formula	symmetry	case	functional	remark	result	experimental value
chalcopyrite copper indium diselenide(1 1 0) surface	I4̄2d, No. 122	slab thickness = 4.1 Å	LDA	-	ionization energy 5.48 eV	CuInSe2 (I-42d): ionisation energy 5.65 eV (single crystal, (011) face, photoelectron spectroscopy)
MgZn2Te3	Imm2	neutral Mg vacancy, 30-atom cell	PBE+D3(BJ)	-	computed widest gap near the Fermi level 1.680 eV; computed gap between filled and empty levels 0.000 eV	-
ScIn₂AlGa₂N₆	Cm, No. 8	-	SCAN	-	mean electron mass 0.18 m_e	-
ω-zirconium(0001) surface	-	slab thickness = 14.5 Å	rVV10	-	computed band gap 0.00 eV	bulk Zr (ω, P6/mmm): band gap 0 eV (a metal, no gap)
Al₂NP(1 0 0) surface	P4̄m2, No. 115	slab thickness = 8.9 Å	PBEsol+D3	doubtful: it includes the strain energy of another functional's geometry	surface energy 1.35 J/m2	-
ordered InAs₀.₅Sb₀.₅	R3m, No. 160	As_Sb[0] center (site 2 of 2), 32-site supercell, all Δμ = 0 relative to the elemental phases	PET-OMat-S (machine-learned potential)	-	defect formation energy -0.26 eV	-
Cs₅Sr₂Bi₂Sb	I4mm, No. 107	-	PET-OMat-S+D3(BJ) (machine-learned potential)	-	volume 49.4 Å³/atom	-
In₆Al₂Sb₅As₃	C2, No. 5	-	MACE-MPA-0 (machine-learned potential)	-	bulk modulus 45 GPa	-
Pb2Si3C5	C2	(100) surface, 3.7 Å film	HSE06@PBE	-	computed band gap 0.96 eV	-
cubic BN	-	Zn substituting for B, 1 of 27 replaced	PBE	-	lattice constant a 3.663 Å; mean distance from the doped site to its 4 nearest neighbours 1.824 Å; change in volume per atom 3.116 %	-
GeSiO4	Cmmm	Bi substituting for Si, 1 in 4	PBEsol	-	computed gap between filled and empty levels 0.000 eV	-
sphalerite zinc telluride(1 1 0) surface	-	slab thickness = 6.6 Å	HSE06@PBE	-	electron affinity 3.39 eV	ZnTe (cubic, F-43m): electron affinity 3.5 eV
rock-salt zirconium nitride	Fm3̄m, No. 225	-	PET-MAD-S 1.6 (machine-learned potential)	-	energy of formation -1.98 eV/atom	formation enthalpy -87 kcal/mol, or -1.89 eV/atom (298 K)
KMgAs	P4/nmm, No. 129	-	PBEsol	doubtful	static permittivity 12.0	-
L10 PtNi	P4/mmm	(110) surface, 7.6 Å film	PBEsol	-	surface energy 2.44 J/m2	-
In2SeS	R3m	-	PBE+D3(BJ)	-	bulk modulus 28 GPa	-
SrBiS2F	P4/nmm	sheet, 1 layer	r2SCAN+D3(BJ)	-	mean distance to the nearest neighbour 2.548 Å; height between the outermost atoms 10.77 Å; lattice constant a 4.021 Å	-
NaPt₃B	P6/mmm, No. 191	V_B[0] center, 30-site supercell, all Δμ = 0 relative to the elemental phases	PET-OMAD-S (machine-learned potential)	-	defect formation energy 2.19 eV	-
NbBi(1 1 0) surface	I4₁md, No. 109	slab thickness = 6.8 Å	WC	-	work function 3.99 eV	-
BiPO5	Cc	-	HSE03	-	computed widest gap near the Fermi level 3.239 eV; computed gap between filled and empty levels 3.239 eV	-
GaAlO₃	R3̄, No. 148	-	PBE	-	lattice constant a 4.932 Å; lattice constant c 13.41 Å	-
graphite (carbon)	P6₃/mmc, No. 194	V_C[0] center (site 1 of 2), +3% biaxial strain in the (0001) plane, 48-atom supercell	rVV10	doubtful: the cell's symmetry or starting geometry may have kept it from a lower structure	mean outward shift of the defect site's first shell of neighbours 0.125 Å; largest shift of a host atom 0.125 Å	-
epsilon-Ti2N	P42/mnm	(100) surface, 5.0 Å film	WC	-	computed band gap 0.00 eV	-
Mg3ZnGe4Te12	Pm	-	PBE	doubtful: it includes the strain energy of another functional's geometry	energy of mixing from MgGeTe3 and ZnGeTe3 in the Pm structure -2.266 meV/atom	-
NiAs-type nickel(II) telluride	-	-	PBEsol	-	lattice constant a 3.973 Å; lattice constant c 5.174 Å; density 8.748 g/cm³; mean distance to the nearest neighbour 2.610 Å; shortest distance between two atoms 2.587 Å	a = 3.96, c = 5.35 Å (293 K), density 8.08 g/cm³ (NiAs type, powder, pycnometry)
Al₂O₃ (alumina)	R3m, No. 160	N_O center (site 2 of 3), doped with 4.76% nitrogen and biaxially strained by -2% in the (0001) plane	PBE	doubtful	computed gap between filled and empty levels 1.133 eV	-
SrCa₂F₆	-	(110) thin film, film thickness ~10 Å, {111}-oriented with respect to the parent cubic axes	PBE	-	electron affinity 1.42 eV	-
PdNiSi₂	Pmc2₁, No. 26	-	PET-OMat-S (machine-learned potential)	-	energy of formation -0.49 eV/atom	-
W2Se3S	Cm	sheet, 2 layers	PBE+D3(BJ)	-	mean distance to the nearest neighbour 2.473 Å; height between the outermost atoms 9.774 Å; mean spacing of the layers 6.351 Å	-
ordered Hf₀.₅Ti₀.₅Si₂	Amm2, No. 38	-	PBE	-	density of states within about 0.4 eV of the Fermi level 0.280 states/eV per atom	-
Ba₂AgSb	Fm3̄m, No. 225	-	AM05	-	computed widest gap near the Fermi level 0.219 eV; computed gap between filled and empty levels 0.219 eV	-
Ta₆CN₂	P312, No. 149	V_N[0] center (site 2 of 2), 27-site supercell, all Δμ = 0 relative to the elemental phases	PET-OMat-S (machine-learned potential)	-	defect formation energy 3.50 eV	-